Computed values

crystal & space group & case & method & remark & result & experiment \\
\hline
RuTa$_2$ & #139 & - & r2SCAN meta-GGA & - & V/N 16.5 Å3/atom & - \\
Sn2Ge3 & R3m & - & PET-OMAD-S (machine-learned potential) & - & V/N 27.4 Å3/atom & - \\
RhLiNa$_2$Cl$_6$ & #146 & +1.6% [0001] uniaxial strain, lateral dimensions fixed & r2SCAN meta-GGA & without LO-TO splitting & ω$_{max}$(Γ) 322 cm⁻¹ & - \\
GaPtF$_6$ & #12 & - & DFT-LDA & doubtful: the average over energy may be far from the value at the Fermi level itself, and can even change the other way & DOS within ~0.2 eV of E$_F$ 0.683 states/eV per atom & - \\
Ir$_3$CoNb$_4$ & #139 & - & HSE06 hybrid DFT & - & calculated energy gap 0.00 eV & - \\
Sc2TeSe & R-3m & - & HSE06 hybrid DFT & - & DOS within ~0.2 eV of E$_F$ 0.435 states/eV per atom; average Fermi velocity 3.964 10⁵ m/s & - \\
TiS$_3$ & #11 & - & rVV10 & - & V/N 19.1 Å3/atom & volume = 18.12 Å³/atom (293 K, diffraction) \\
TlKI$_2$ & #160 & +4.5% [11$\bar{2}$0] uniaxial strain, lateral dimensions fixed & r2SCAN meta-GGA & without LO-TO splitting & ω$_{max}$(Γ) 100 cm⁻¹ & - \\